[r2SCAN] Ruddlesden-Popper distrontium titanate, ε_[100] = +1%, uniaxial: average volume per atom = 13.7 A^3/atom [observed: unstrained Sr2TiO4 (I4/mmm): volume 13.58 Å³/atom (diffraction)]
[PBE] PtNiSi [F-43m]: average volume per atom = 14.2 A^3/atom
[SevenNet-0 (machine-learned potential)] Zn5HgS6 [P3m1]: average volume per atom = 21.3 A^3/atom
[PET-OMAD-S+D3(BJ) (machine-learned potential)] WMoSe4 [P-6m2], +1.5% (0001) biaxial strain: average volume per atom = 19.2 A^3/atom
[EAM (force field)] NiPd [P-6m2]: average volume per atom = 13.3 A^3/atom
[r2SCAN] SiGeO4 [P1], 4 GPa: average volume per atom = 13.9 A^3/atom
[PBE] NiSi2 [Fm-3m], at 4 GPa: average volume per atom = 13.2 A^3/atom [observed: NiSi2 (Fm-3m) at ambient pressure: volume 13.17 Å³/atom (diffraction)]
[PET-OMat-S (machine-learned potential)] ZrMoN2 [P-3m1]: average volume per atom = 11.2 A^3/atom
[r2SCAN+D3(BJ)] ScB5N6 [P3m1]: average volume per atom = 10.5 A^3/atom
[PBEsol] LaLuAl2O6 [R32], +1.2% (0001) biaxial strain: average volume per atom = 10.5 A^3/atom
[LDA] InGaN2 [P-4m2]: average volume per atom = 13.1 A^3/atom
[PET-OMat-S (machine-learned potential)] AlVO3 [Pm-3m]: average volume per atom = 9.7 A^3/atom
[PBE+U] Ca2VFeO5 [Cc]: average volume per atom = 13.0 A^3/atom
[PBE] bromargyrite (silver monobromide), 3 GPa: average volume per atom = 23.4 A^3/atom [observed: AgBr (Fm-3m) at ambient pressure: volume 24.07 Å³/atom (diffraction)]
[LDA] Hg6S2SeTe3 [Cm]: average volume per atom = 29.5 A^3/atom
[WC] TiCrAlC [P-3m1], -1% (0001) biaxial strain: average volume per atom = 12.1 A^3/atom
[PET-MAD-S 1.6 (machine-learned potential)] InAlPAs [Pmm2]: average volume per atom = 24.2 A^3/atom
[MACE-MPA-0 (machine-learned potential)] InGa3Al2N6 [P-4m2], -1.5% (001) biaxial strain: average volume per atom = 11.8 A^3/atom
[PET-MAD-S 1.6 (machine-learned potential)] GeNiSi [F-43m], -1% (001) biaxial strain: average volume per atom = 13.9 A^3/atom
[r2SCAN] CsCl-type TiZn: average volume per atom = 15.3 A^3/atom
[PBE] TaW3O8 [Pmmm], -0.75% biaxial strain in the (100) plane: average volume per atom = 11.3 A^3/atom
[PBEsol] Ni2GeSi [Pmc21], +1% (010) biaxial strain: average volume per atom = 12.6 A^3/atom
[r2SCAN] Ti2N2O [Cmc21]: average volume per atom = 16.5 A^3/atom
[MEAM (force field)] Co3Cu2 [P-3m1]: average volume per atom = 11.4 A^3/atom
[PBEsol] BaCaNb2O6 [Imm2]: average volume per atom = 13.2 A^3/atom
[r2SCAN] face-centered cubic cobalt metal: average volume per atom = 10.9 A^3/atom [observed: volume 11.13 Å³/atom (diffraction)]
[PBE] TaNbN [Cm]: average volume per atom = 13.5 A^3/atom
[PBEsol] Ag4SrSe2I2 [P4/mmm]: average volume per atom = 29.2 A^3/atom
[PBEsol] TaNb2N3 [Cm], -1.6% (001) biaxial strain: average volume per atom = 10.4 A^3/atom
[SevenNet-l3i5 (machine-learned potential)] TaNbNi6 [Pmm2], +1.5% (100) biaxial strain: average volume per atom = 12.5 A^3/atom
[PET-OMat-S (machine-learned potential)] ErTa [P-6m2]: average volume per atom = 22.6 A^3/atom
[PET-OMAD-S (machine-learned potential)] Ru3Sb4 [C2/m], +1.5% uniaxial strain along [010]: average volume per atom = 19.5 A^3/atom